[DFT-LDA] NbV5In2 (space group I4/mmm): atomic volume = 15.1 Å^3/atom
[DFT (PBEsol)] SrCd3In6O12Te (space group R3m): atomic volume = 20.6 Å^3/atom
[PET-OMat-S (machine-learned potential)] Cu4Ni2Sn3Sb3 (space group R32): atomic volume = 18.7 Å^3/atom
[mBEEF] HfTi2NbN4 (space group P3m1): atomic volume = 10.2 Å^3/atom
[LAK] Mg3ZrIr4 (space group P4/mmm): atomic volume = 15.8 Å^3/atom
[TM] calcite-type gallium orthoborate: atomic volume = 8.7 Å^3/atom [lab value: volume 8.53 Å³/atom (100 K, diffraction)]
[r2SCAN meta-GGA] Mo2Si (space group P4/nmm): atomic volume = 14.9 Å^3/atom
[r2SCAN meta-GGA] V2Al (space group Cmcm), under an applied pressure of 6 GPa: atomic volume = 13.4 Å^3/atom
[HSE06 hybrid DFT] Y2Sc2AlN5 (space group Immm): atomic volume = 12.2 Å^3/atom
[vdW-DF3-opt2] columbium carbide (space group Cmcm): atomic volume = 12.2 Å^3/atom [lab value: NbC (Fm-3m): volume 11.16 Å³/atom (diffraction)]
[LAK] MgPtIn (space group F-43m): atomic volume = 21.9 Å^3/atom
[AM05] B3 aluminium antimonide, ε_biax = +0.75% in the (110) plane: atomic volume = 29.6 Å^3/atom [lab value: unstrained AlSb (F-43m): volume 28.86 Å³/atom (diffraction)]
[r2SCAN meta-GGA] Rb2TiBr4I2 (space group C2/m): atomic volume = 36.2 Å^3/atom
[r2SCAN meta-GGA] GaAl2PAs2 (space group P3m1), ε_biax = +2.4% in the (0001) plane: atomic volume = 22.8 Å^3/atom
[SevenNet-l3i5 (machine-learned potential)] CaCu2SiS4 (space group I-42m): atomic volume = 19.9 Å^3/atom
[SG4] Pd2Sn3 (space group P-3m1): atomic volume = 20.9 Å^3/atom
[r2SCAN meta-GGA] NbSi (space group Cmcm): atomic volume = 15.3 Å^3/atom
[DFT (PBEsol)] B3 beryllium telluride: atomic volume = 22.1 Å^3/atom
[rev-vdW-DF2] hexagonal close-packed lutecium, ε_biax = +2% in the (11-20) plane: atomic volume = 28.5 Å^3/atom [lab value: unstrained Lu (P63/mmc): volume 29.50 Å³/atom (diffraction)]
[r2SCAN meta-GGA] Pb2HgSn3Se6 (space group C2/m), -3% uniaxial strain along [010]: atomic volume = 27.8 Å^3/atom
[DFT (PBEsol)] YCu2As2 (space group P-3m1): atomic volume = 18.0 Å^3/atom
[SCAN+rVV10] LaAg4Zn (space group Cmmm): atomic volume = 20.0 Å^3/atom
[DFT (PBEsol)] CuIn2AsS2 (space group I-4m2): atomic volume = 23.1 Å^3/atom
[MACE-MPA-0+D3(BJ) (machine-learned potential)] cadmium orthosilicate (space group C2/m): atomic volume = 10.9 Å^3/atom
[MS0] Mg5S3SeTe (space group Imm2): atomic volume = 25.3 Å^3/atom
[HSEsol+SOC] InGa3P3Sb (space group P3m1): atomic volume = 23.1 Å^3/atom
[DFT (PBEsol)] Zr3Mo3C4 (space group C2): atomic volume = 13.0 Å^3/atom
[r2SCAN meta-GGA] SrNaN (space group Cmcm): atomic volume = 17.9 Å^3/atom
[PET-MAD-S 1.6 (machine-learned potential)] Y2Ru2Zn (space group Immm): atomic volume = 20.1 Å^3/atom
[SG4] AlSbAs2 (space group Cm): atomic volume = 21.6 Å^3/atom
[r²SCAN+SOC] Rh2CuSi (space group Fm-3m): atomic volume = 12.4 Å^3/atom
[DFT (PBEsol)] ZnHfN2 (space group I-42d), ε_biax = +0.8% in the (001) plane: atomic volume = 13.3 Å^3/atom